{"compound": "ordered Na0.5Li0.5S", "space_group": "P3m1", "system": "neutral sulfur on the lithium site (site 2 of 4), 48-site supercell, all Δμ = 0 relative to the elemental phases", "method": "GGA-PBE", "defect formation energy [eV]": 3.71}
{"compound": "Ir2Ni", "system": "thin film exposing the (0001) face, film thickness ~13 Å, {111}-oriented with respect to the parent cubic axes, Ru in place of the outermost Ir", "method": "GGA-PBE", "remark": "doubtful", "net spin moment [μ_B/atom]": 0.11}
{"compound": "Ga2AlN3", "space_group": "R3", "method": "GGA-PBE", "unit cell dimension a [Å]": 5.521, "unit-cell parameter c [Å]": 15.54}
{"compound": "CoCl2", "space_group": "C2/m", "system": "neutral cobalt vacancy defect, 36-atom simulation cell, Co-rich chemical potentials", "method": "rVV10", "defect formation energy [eV]": 1.30}
{"compound": "ordered Mg0.5Cd0.5Te(11-20) surface", "space_group": "R3m", "system": "film 9.3 angstroms in thickness", "method": "r²SCAN+rVV10", "remark": "doubtful: it includes the strain energy of another functional's geometry", "E_surf [J m⁻²]": 0.40}
{"compound": "TlSe", "space_group": "I4/mcm", "system": "(101) surface, 7.8 Å film", "method": "GGA-PBE", "remark": "doubtful: it includes the strain energy of another functional's geometry", "E_surf [J m⁻²]": 0.31}
{"compound": "GeSi4C", "space_group": "P3m1", "system": "neutral Si vacancy (next to 1 Ge and 3 Si), 24-atom cell", "method": "GGA-PBEsol", "electronic DOS in a window of about ±0.4 eV centered on the Fermi energy [states/eV per atom]": 0.221}
{"compound": "ordered W0.5Mo0.5(010) surface", "space_group": "Cmmm", "system": "film 9.0 angstroms in thickness", "method": "r²SCAN", "electronic DOS in a window of about ±0.2 eV centered on the Fermi energy [states/eV per atom]": 0.792}
{"compound": "Fe3Ni", "space_group": "Fm-3m", "system": "(110) surface, 4.0 Å film", "method": "GGA-PBEsol", "computed band gap Eg [eV]": 0.00}
{"compound": "CdPd5Au3In3Sn3", "space_group": "P3", "system": "mid pair", "method": "MACE-MPA-0 (machine-learned potential)", "remark": "doubtful: the cell, or its vacuum, may be too small for this result", "pair interaction energy (negative = attractive) [eV]": -0.053}
{"compound": "wurtzite MgTe(10-10) surface", "system": "film 15.8 angstroms in thickness", "method": "GGA-PBEsol", "mean distance to the closest neighbouring atom [Å]": 2.751, "extent of the slab's atomic coordinates along the surface normal [Å]": 13.68, "minimum nearest-neighbour distance [Å]": 2.667}
{"compound": "Zr2TiNb3", "space_group": "P-6m2", "method": "PET-OMAD-S (machine-learned potential)", "ΔHf [eV atom⁻¹]": 0.17}
{"compound": "Li2HfO3(010) surface", "space_group": "C2/c", "system": "film 8.9 angstroms in thickness", "method": "HSE06@PBE", "ionization energy [eV]": 6.75}
{"compound": "TiWSi4", "space_group": "F222", "system": "(110) surface, 4.0 Å film", "method": "MACE-MPA-0 (machine-learned potential)", "E_surf [J m⁻²]": 1.94}
{"compound": "beta-SiC", "method": "MACE-MPA-0+D3(BJ) (machine-learned potential)", "VRH shear modulus G [GPa]": 160.8, "Young's modulus E in the Hill approximation [GPa]": 388.8, "elastic stiffness coefficient c11 [GPa]": 349.3, "elastic stiffness coefficient c12 [GPa]": 158.9, "elastic stiffness coefficient c44 [GPa]": 228.5, "Hill-averaged Poisson ratio": 0.209, "experiment": "shear modulus 168 GPa (β, single crystal, unrelaxed, resolved on {111}<110> slip system, from measured elastic constants), Young's modulus 420 GPa (β), C11 399 GPa (3C, Brillouin spectroscopy), C12 142 GPa (zinc blende (3C, beta), quoted earlier experiment), C44 256 GPa (zinc blende (3C, beta), quoted earlier experiment), Poisson's ratio 0.17 (β)"}
{"compound": "Fe3NiSb3As5", "space_group": "Pm", "method": "r²SCAN", "computed band gap Eg [eV]": 0.00}
{"compound": "InGaAlAs3(11-20) surface", "space_group": "P3m1", "system": "film 6.2 angstroms in thickness", "method": "HSE06@PBE", "computed minimum direct energy gap [eV]": 1.213}
{"compound": "ordered W0.75Mo0.25Se2", "space_group": "P-6m2", "system": "arsenic replacing selenium (site 1 of 4), 1 out of 24", "method": "r²SCAN+rVV10", "remark": "doubtful", "M_tot per cell [Bohr magnetons]": 0.226, "largest local spin magnetic moment μ_spin [Bohr magnetons]": 0.042}
{"compound": "SnSiO4", "space_group": "C2221", "system": "(110) surface, 5.3 Å film", "method": "SevenNet-0 (machine-learned potential)", "E_surf [J m⁻²]": 0.37}
{"compound": "B20 RhGe", "space_group": "P213", "system": "(001) surface, 9.7 Å film", "method": "r²SCAN", "workfunction [eV]": 4.53}
{"compound": "orthorhombic SrRuO3", "method": "GGA-PBE", "atomic volume [Å³ per atom]": 12.4, "experiment": "volume 12.08 Å³/atom (diffraction)"}
{"compound": "YSc2AlN4(11-20) surface", "space_group": "R3m", "system": "film 4.8 angstroms in thickness", "method": "LDA", "conduction band minimum below the vacuum level [eV]": 2.70}
{"compound": "Ga2AlP2Sb", "space_group": "P3m1", "system": "Sn substituting for P (next to 1 Al and 3 Ga), 1 in 8", "method": "GGA-PBEsol", "unit cell dimension a [Å]": 4.028, "unit-cell parameter c [Å]": 10.02, "average bond length at the dopant site (4 nearest neighbors) [Å]": 2.553, "change in cell volume per atom [%]": 2.531}
{"compound": "HfZrTi2N4", "space_group": "I4/mmm", "system": "(100) surface, 11.0 Å film", "method": "GGA-PBE", "electronic DOS in a window of about ±0.2 eV centered on the Fermi energy [states/eV per atom]": 0.395}